## monoclinic PdNi<sub>2</sub>Ge<sub>2</sub>(010) surface in Pm, 5.5 Å slab
BLYP results
theoretical bandgap energy: 0.00 eV

## SrMg2O3 in Immm, (010) surface, 4.1 Å film
DFT-HSE06 results
theoretical bandgap energy: 4.36 eV

## monoclinic TaVCdBr<sub>6</sub> in Cm
HSE06+D3(BJ) results
theoretical bandgap energy: 0.00 eV

## tetragonal CoAlGe in P4/nmm
DFT-PBEsol results
theoretical bandgap energy: 0.00 eV

## monoclinic Al<sub>8</sub>AsP<sub>3</sub>Sb<sub>4</sub> in C2
DFT-PBEsol results
theoretical bandgap energy: 1.09 eV

## MgYAu2 in P4/mmm, (110) surface, 4.8 Å film
DFT-HSE06 results
theoretical bandgap energy: 0.00 eV

## tetragonal HfNbMn<sub>2</sub> in P4/mmm
DFT (LDA) results
theoretical bandgap energy: 0.00 eV

## trigonal Rh<sub>2</sub>In<sub>2</sub>Sn(10-10) surface in P-3m1, 7.7 Å slab
DFT-HSE06 results
theoretical bandgap energy: 0.00 eV

## triclinic AgAu<sub>3</sub>Hg<sub>4</sub>Se<sub>2</sub>S<sub>2</sub> in P1
DFT-HSE06 results
theoretical bandgap energy: 1.06 eV

## monoclinic Y<sub>3</sub>Zn<sub>2</sub>Si<sub>4</sub>(010) surface in C2/m, 8.1 Å slab
DFT-HSE06 results
theoretical bandgap energy: 0.00 eV

## WMo2Ge6 in Immm, (010) surface, 16.4 Å film
HSEsol results
theoretical bandgap energy: 0.00 eV

## cubic trivanadium silicide
rev-vdW-DF2 results
theoretical bandgap energy: 0.00 eV
experiment: band gap = 0 eV (a metal, no gap)

## B8As3P5 in Cm
DFT-HSE06 results
theoretical bandgap energy: 1.55 eV

## monoclinic Sc<sub>4</sub>N<sub>2</sub>Se<sub>3</sub>(010) surface in C2/m, 3.7 Å slab
DFT-HSE06 results
theoretical bandgap energy: 3.54 eV

## orthorhombic Au<sub>2</sub>Al(100) surface in Pnma, 6.8 Å slab
DFT-r2SCAN results
theoretical bandgap energy: 0.00 eV
experiment: bulk Au2Al (phase not stated): band gap = 0 eV (metallic, no gap)

## monoclinic ZrSeTe in Cm, 2D sheet, 1L
HSE06+D3(BJ) results
theoretical bandgap energy: 0.29 eV

## orthorhombic LaFe<sub>2</sub>C<sub>2</sub> in Fddd
DFT-HSE06 results
theoretical bandgap energy: 0.00 eV

## orthorhombic SrIrO<sub>3</sub>(100) surface, 11.2 Å slab
DFT-r2SCAN results
theoretical bandgap energy: 0.00 eV
experiment: bulk SrIrO3 (Pnma): band gap = 0 eV (a metal, no gap)

## hexagonal ZrNiGe(11-20) surface in P6<sub>3</sub>mc, 6.1 Å slab
DFT-PBEsol results
theoretical bandgap energy: 0.00 eV

## orthorhombic Hf<sub>3</sub>Pd<sub>2</sub>NiGaAl<sub>2</sub> in Amm2
DFT-HSE06 results
theoretical bandgap energy: 0.00 eV

## rhombohedral Sc<sub>4</sub>AgIn<sub>2</sub>Ga(10-10) surface in R-3m, 7.0 Å slab
DFT-HSE06 results
theoretical bandgap energy: 0.00 eV

## tetragonal Mg<sub>5</sub>Y(101) surface in P4/mmm, 10.0 Å slab
DFT (LDA) results
theoretical bandgap energy: 0.00 eV

## monoclinic Nb<sub>5</sub>V(010) surface in C2/m, 6.8 Å slab
HSE12s results
theoretical bandgap energy: 0.00 eV

## orthorhombic ordered Mg<sub>0.5</sub>Cd<sub>0.5</sub>S(100) surface in Pna2<sub>1</sub>, 3.5 Å slab
DFT-PBEsol results
theoretical bandgap energy: 2.77 eV

## monoclinic Sc<sub>2</sub>Zr<sub>2</sub>Se<sub>5</sub>S in Pm
DFT-r2SCAN results
theoretical bandgap energy: 0.00 eV

## monoclinic Cd<sub>2</sub>HgSe<sub>2</sub>Te(010) surface in Cm, 8.8 Å slab
SG4 results
theoretical bandgap energy: 1.10 eV

## Co2Ga2Ge in P-3m1, (10-10) surface, 6.8 Å film
DFT-HSE06 results
theoretical bandgap energy: 0.00 eV

## tetragonal Ti<sub>4</sub>Nb<sub>4</sub>Zn(100) surface in I4/mmm, 18.7 Å slab
DFT-HSE06 results
theoretical bandgap energy: 0.00 eV

## monoclinic MgZn<sub>2</sub>Se<sub>2</sub>Te in Cm
DFT (LDA) results
theoretical bandgap energy: 1.19 eV

## rhombohedral IrAlF<sub>6</sub>(10-10) surface in R-3, 4.3 Å slab
DFT-r2SCAN results
theoretical bandgap energy: 1.33 eV

## triclinic Ge<sub>2</sub>ZnO<sub>2</sub>Cl<sub>2</sub> in P-1
GAM results
theoretical bandgap energy: 2.58 eV

## Hf5In3, (110) film, about 11 Å thick ({100} on the underlying cubic axes)
v2-sregTM results
theoretical bandgap energy: 0.00 eV